First-principles data

With PET-MAD-S 1.6 (machine-learned potential), we obtain for the hafnium titanium germanide HfTiGe (#189) a bulk elastic modulus of 120 GPa. Calculations on Ga2Sb2Se3Te3 (Imm2) with DFT-r2SCAN yield a mean atomic volume of 27 A^3/atom. With DFT-r2SCAN, we obtain for Ni2AuCuSn4 intermetallic (#162) a theoretical density of 9.462 g/cc, a ⟨dNN⟩ of 2.564 Å, a unit-cell parameter a of 7.067 Å and a c lattice constant of 10.38 Å. Calculations on 1T-PdSe2 (#164) (+1.2% uniaxial strain along [0001]) with DFT-PBEsol yield a DOS within ~0.2 eV of EF of 0.411 states/eV per atom, a mean carrier speed at the Fermi energy of 5.722 10⁵ m/s, a strain-induced change in total energy of 0.469 meV atom⁻¹ and a tension-positive uniaxial stress of 0.687 GPa. With r²SCAN-L, we obtain for Pt6PbAl intermetallic (#123) a DOS within ~0.2 eV of EF of 0.570 states/eV per atom. Calculations on Ta5Cr2 intermetallic (#12) with r²SCAN+rVV10 yield a mean atomic volume of 16 A^3/atom. With DFT-HSE06, we obtain for Sc2VAsO8 (#82) (-1% uniaxial strain along [001]) a calculated smallest valence-to-conduction band gap at the same k-point of 4.338 eV, a reciprocal of the direction-averaged inverse hole effective mass of 2.444 m0, a strain-induced change in total energy of 0.704 meV atom⁻¹ and a tension-positive uniaxial stress of -1.920 GPa. With PBEsol+D3(BJ), we obtain for stannite Cu2HgSnS4 (-1% biaxial strain in the (001) plane) a calculated electronic band gap of 0.0 eV. When unstrained Cu2HgSnS4 (I-42m) is measured, the band gap is 0.83 eV (powder, UV/Vis/NIR diffuse reflectance). Calculations on Ti5MoCu4 (P4/mmm) (on the lattice of Ti5MoRu4) with DFT-PBEsol yield a calculated electronic band gap of 0.0 eV. Calculations on Ga5N2P2As (C2221) with PET-OMat-S+D3(BJ) (machine-learned potential) yield an enthalpy of formation of -0.3 eV per atom. Calculations on the titanium niobium carbide TiNb5C3 (#146) with DFT-r2SCAN yield a unit-cell parameter a of 5.398 Å, a c lattice constant of 14.90 Å, a theoretical density of 7.269 g/cc and a ⟨dNN⟩ of 2.176 Å. Calculations on Ti2Nb3Ru5 intermetallic (#123) (at 2.5 GPa) with SOGGA yield a mean atomic volume of 15 A^3/atom. With HSE06+D3, we obtain for SnGeSSe3 (#156) (+2.4% biaxial strain in the (0001) plane) a strain component in the direction normal to (0001) of -1.792 %. With DFT-HSE06, we obtain for Cs3SeO4F (#140) a calculated smallest valence-to-conduction band gap at the same k-point of 6.168 eV. With SOGGA, we obtain for Pb5TeSe4 (#12) (at 3 GPa) a mean atomic volume of 27 A^3/atom. With SG4, we obtain for cubic SrSnO3 (+3% biaxial strain in the (111) plane, other dimensions held) an electron band mass of 0.15 m0. With PET-OMat-S (machine-learned potential), we obtain for KMoOsO6 (P312) a Hill-averaged shear modulus GH of 22.12 GPa, a modulus of elasticity (Hill average) of 57.59 GPa, an elastic tensor component C11 of 144.0 GPa, an elastic tensor component C12 of 81.39 GPa, an elastic tensor component C13 of 12.56 GPa and an elastic tensor component C33 of 43.83 GPa. Calculations on the molybdenum tungsten silicide Mo3W3Si2 (#155) (+2% biaxial strain in the (0001) plane, other dimensions held) with DFT-HSE06 yield a calculated electronic band gap of 0.0 eV. Calculations on ScTlTe2O8 (#164) with DFT-HSE06 yield a calculated electronic band gap of 4.5 eV. Calculations on the zirconium titanium oxide Zr3TiO8 (#215) with DD-r²SCANH yield a calculated electronic band gap of 5.6 eV. With HISS, we obtain for Ga2CS (#115) (on the lattice of Al2CS) a calculated electronic band gap of 1.4 eV. Calculations on Cr3Au5 intermetallic (#65) (+3% biaxial strain in the (001) plane, other dimensions held) with PET-OMat-S (machine-learned potential) (remark: not the ground state) yield a strain-induced change in total energy of 22.98 meV atom⁻¹ and an average in-plane stress (tensile positive) of 6.626 GPa. With r²SCAN+rVV10, we obtain for the tin bismuth sulfide SnBiS (#12) (at 6 GPa) a DOS within ~0.2 eV of EF of 0.203 states/eV per atom. With DFT-r2SCAN, we obtain for CrPt4Ni3 intermetallic (#139) (remark: doubtful) a mean atomic volume of 13 A^3/atom. Calculations on a sheet of vanadium chloride VCl3 (on the lattice of TiCl3) with DFT-PBEsol yield an E_vac − EF of 5.7 eV. With DFT-r2SCAN, we obtain for NiSiP2 (#115) (P-4m2 order) a unit-cell parameter a of 3.473 Å, a c lattice constant of 5.517 Å, a theoretical density of 3.712 g/cc and a ⟨dNN⟩ of 2.205 Å. With TASK, we obtain for the copper molybdenum oxide CuMoO4 (#63) a net magnetic moment μ of 0.2 μB/atom. With PET-OMAD-S+D3(BJ) (machine-learned potential), we obtain for C18H10S2 (P21/c) a mean atomic volume of 10 A^3/atom. In the lab, it shows a volume of 10.55 Å³/atom (120 K, diffraction). Calculations on SnS2 (Fd-3m) with DFT (LDA) yield a mean atomic volume of 22 A^3/atom. Calculations on the nickel germanide NiGe2 (#64) (-1% biaxial strain in the (010) plane) with DFT-r2SCAN yield a longest Ge–neighbour distance in the first coordination sphere of 3.079 Å and a strain component in the direction normal to (010) of 0.740 %. Calculations on Nb7W5 intermetallic (#65) with DFT-PBEsol yield a calculated electronic band gap of 0.0 eV. With PET-MAD-S 1.6 (machine-learned potential), we obtain for the barium tin bromide Ba4SnBr10 (#87) a mean atomic volume of 37 A^3/atom.